DFT-PBEsol gives trigonal CWZr (P3m1, No. 156) (at the lattice parameters of TiWC) a theoretical energy band gap of 0.00 eV. HSE06@PBE predicts that cubic Mg$_2$O$_4$Si (Fd$\bar{3}$m, No. 227) has a theoretical energy band gap of 6.94 eV. Measurements on Mg2O4Si (forsterite, Pnma) find a band gap of 8.8 eV (298 K, approximate value). PBE0 gives zinc-blende SiGe (F-43m) a theoretical energy band gap of 1.75 eV. In the lab, Si0.5Ge0.5 (alloy, amorphous) shows an optical gap of 1.43 eV (film, hydrogenated a-Si,Ge:H, about 50 at.% Ge, magnetron sputtered, Tauc plot). DFT-PBE gives tetragonal Al$_2$As$_2$GaSb (I$\bar{4}$m2, No. 119) a theoretical energy band gap of 0.74 eV. mBJ predicts that antifluorite Na$_2$S (Fm$\bar{3}$m, No. 225) (P = 3 GPa) has a theoretical energy band gap of 5.28 eV. B3LYP predicts that fluorite-type BaF$_2$ ((111)-plane biaxial strain: -3%, cell clamped out of plane) has a theoretical energy band gap of 9.34 eV. Measurements on unstrained BaF2 (Fm-3m) find a band gap of 10.5 eV. DFT-PBEsol predicts that AlBAs2 (R3m) (+1.6% biaxial strain in the (0001) plane, other dimensions held) has a theoretical energy band gap of 0.41 eV. GW (G0W0@PBE) predicts that cubic AsB$_4$N$_3$ (P$\bar{4}$3m, No. 215) has a theoretical energy band gap of 1.70 eV. GW (G0W0@PBE) gives ZnO (F-43m) (-4.5% uniaxial strain along [111]) a theoretical energy band gap of 1.76 eV. When unstrained ZnO (zinc blende, F-43m) is measured, the band gap is 3.27 eV. MS2 predicts that zinc-blende BeS (F$\bar{4}$3m, No. 216) ([111] axis strained uniaxially by -3%) has a theoretical energy band gap of 3.37 eV. When unstrained BeS (F-43m) is measured, the band gap is 5.5 eV. DFT-PBE gives antifluorite Na$_2$Se (P = 2 GPa) a theoretical energy band gap of 2.32 eV. GW (G0W0@PBE) predicts that griceite (FLi) (+1.5% axial strain along [001] at fixed cross-section) has a theoretical energy band gap of 13.35 eV. Experiment gives unstrained FLi (Fm-3m) a band gap of 13.7 eV (single crystal, optical absorption). DFT-HSE06 predicts that CuAu-I ordered In$_{0.5}$Ga$_{0.5}$As has a theoretical energy band gap of 0.45 eV. Experiment gives In0.5Ga0.5As (alloy, F-43m) a band gap of 0.72 eV (polycrystal, 300 K, direct, n = 5e16 to 2.5e18 cm-3, photoconductivity). HSE06@PBE gives rhombohedral CCaN$_2$ (R$\bar{3}$m, No. 166) a theoretical energy band gap of 4.81 eV. HSE06@PBE gives cubic AsB (F$\bar{4}$3m, No. 216) (P = 12 GPa) a theoretical energy band gap of 1.76 eV. In the lab, AsB (zincblende, F-43m) at ambient pressure shows a band gap of 1.82 eV. HSE06@PBE predicts that antifluorite Li2Se (Fm-3m) (-2% uniaxial strain along [111]) has a theoretical energy band gap of 3.71 eV. HSE06@PBE predicts that rhombohedral B$_6$P (R$\bar{3}$m, No. 166) ((0001) biaxial strain, ε = -1.2%) has a theoretical energy band gap of 3.31 eV. Experimentally, unstrained B6P (boron carbide type, R-3m) has a band gap of 3.3 eV (300 K, indirect, E perpendicular to c, optical absorption). revPBE predicts that trigonal BGaNP (P3m1, No. 156) ((0001)-plane biaxial strain: +3%, cell clamped out of plane) has a theoretical energy band gap of 0.38 eV. GW (G0W0@PBE) predicts that hexagonal diamond Si (P6$_3$/mmc, No. 194) ([11$\bar{2}$0] axis strained uniaxially by +0.8%) has a theoretical energy band gap of 0.83 eV. In the lab, unstrained Si (4H, P63/mmc) shows an optical gap of 1.2 eV (single crystal). r2SCAN0 predicts that tetragonal O$_3$PbTi (P4mm, No. 99) ((001) biaxial strain, ε = +0.75%) has a theoretical energy band gap of 3.90 eV. DFT-PBE gives beta-AlCo ((001) biaxial strain, ε = +1.6%) a theoretical energy band gap of 0.00 eV. When unstrained AlCo (Pm-3m) is measured, the band gap is 0 eV (metallic, no gap). WC gives cubic B$_6$La (Pm$\bar{3}$m, No. 221) ((001) biaxial strain, ε = -0.8%) a theoretical energy band gap of 0.00 eV. DFT-r2SCAN gives bcc Li ((001) biaxial strain, ε = -1.5%) a theoretical energy band gap of 0.00 eV. As measured, unstrained Li (bcc, Im-3m) has a band gap of 0 eV (a metal, no gap). DFT-r2SCAN predicts that rhombohedral BaCO$_3$ (R3m, No. 160) ([0001] axis strained uniaxially by +1.5%) has a theoretical energy band gap of 5.15 eV. PBEsol+D3 gives tetragonal HgMg$_2$SSe$_2$ (I$\bar{4}$m2, No. 119) (at the lattice parameters of Cd$_2$HgSSe$_2$) a theoretical energy band gap of 1.11 eV. PW91 gives NiAs-type NiS a theoretical energy band gap of 0.00 eV. Measurements on NiS (P63/mmc) find a band gap of 0.15 eV (hexagonal NiAs-type, low-temperature phase, single crystal, optical reflectivity). DFT-PBEsol predicts that tetragonal GaIn$_2$P$_3$ (I$\bar{4}$m2, No. 119) has a theoretical energy band gap of 0.76 eV. DFT-PBEsol predicts that shandite Ni$_3$S$_2$Sn$_2$ ((0001) biaxial strain, ε = +1.5%) has a theoretical energy band gap of 0.00 eV. Experimentally, unstrained Ni3S2Sn2 (R-3m) has a band gap of 0 eV (metallic, no gap). DFT-HSE06 predicts that rhombohedral IO$_3$Rb (R3m, No. 160) has a theoretical energy band gap of 3.46 eV. Measurements on IO3Rb (R3m) find an optical gap of 4.0 eV (at an unstated temperature). r2SCANh predicts that cubic HgTe (F$\bar{4}$3m, No. 216) (remark: doubtful: the k-mesh, or the interpolation on it, may be too coarse) has a theoretical energy band gap of 0.30 eV. Measurements on HgTe (F-43m) find a band gap of 0.0 eV (300 K). HSE06@PBE predicts that T2-Al$_2$C$_2$Mg has a theoretical energy band gap of 2.50 eV. MS2 gives ScPt2Sn (Fm-3m) a theoretical energy band gap of 0.00 eV.